Computed values

We ran vdW-DF2 on rubidium metaborate (RbBO2) (R-3c) and found that its lattice constant a is 13.388 Å and its lattice constant c is 7.811 Å. Measurements on RbBO2 (R-3c) find a = 13.157, c = 7.743 Å (293 K, diffraction).
When GdRu2 (P6_3/mmc) is calculated with revPBE+D3, the spin moment of Gd is 6.98 μB and the spin moment of Ru is 0.15 μB.
When α-molybdenum disilicide (I4/mmm) is calculated with HSEsol, the formation energy is -0.61 eV/atom. In experiments on MoSi2 (I4/mmm), the formation enthalpy is -132 kJ/mol (298 K, Knudsen effusion).
When Bi12GeO20 (I23) is calculated with r²SCAN, corrected for spin-orbit coupling, the formation energy is -1.21 eV/atom.
We ran r²SCAN0 on Heusler Ni2NbGa (Fm-3m) and found that its volume is 12.8 Å³/atom.
We ran r²SCAN0 on calciotantite (CaTa4O11) and found that its calculated least direct gap is 6.35 eV. Experiment gives CaTa4O11 (P6322) a band gap of 4.5 eV (optical transmission).
When α-P4S3 (Pnma) is calculated with DFT-r2SCAN, the formation energy is -0.17 eV/atom. In experiments on P4S3 (Pnma), the formation enthalpy is -224.6 kJ/mol (298 K).
When calcium metagermanate perovskite (Pnma) is calculated with r²SCAN+rVV10, the elastic constant C33 is 354 GPa, the elastic constant C44 is 136 GPa and the elastic constant C66 is 151 GPa.
We ran DFT-PBEsol on EuPd2Si2 (I4/mmm) and found that its volume is 17.2 Å³/atom.
When thulium orthoferrite (TmFeO3) (Pnma) is calculated with revPBE+D3, the static dielectric constant is 46.9.
We ran revTPSS on tiemannite (mercury selenide) and found that its bulk modulus is 46 GPa. Measurements on it find a bulk modulus of 51.6 GPa (zinc blende, high-pressure elastic constant measurement).
We ran r²SCAN0 on zinc tungstate (ZnWO4) (P2/c) and found that its calculated least direct gap is 5.64 eV.
We ran DFT (LDA) on Cs2ZnSn3Se8 (P2_12_12_1) and found that its formation energy is -0.64 eV/atom.
We ran HSEsol on A-type praseodymium(III) oxide (P-3m1) (remark: 4f levels left out) and found that its calculated least direct gap is 5.45 eV.
When rock-salt gadolinium arsenide (based on the r²SCAN-rVV10 crystal structure) is calculated with DFT-HSE06, the calculated band gap is 0.00 eV.
We ran vdW-DF3-opt2 on nickel tantalate (NiTa2O6) (P4_2/mnm) and found that its volume is 11.3 Å³/atom. Measurements on it find a volume of 11.33 Å³/atom (diffraction).